How well do first-principles methods describe Cs6K3GaSb4 (P63/mmc)?

### Volume
| source | value | notes |
|---|---|---|
| r2SCAN+rVV10 | 42.3 Å³/atom | calculated |
| experiment | 42.82 Å³/atom | diffraction |

### Density
| source | value | notes |
|---|---|---|
| r2SCAN+rVV10 | 4.13 g/cm³ | calculated |
| experiment | 4.075 g/cm³ | hexagonal, calculated from X-ray cell |